CsAg2I3 (Pnma): calculated and measured properties

Volume. Calculations give 38.51 Å³/atom with r2SCAN+rVV10, 41.1 Å³/atom with r2SCAN and 42.93 Å³/atom with PBE0. In the lab it is 39.52 Å³/atom (diffraction).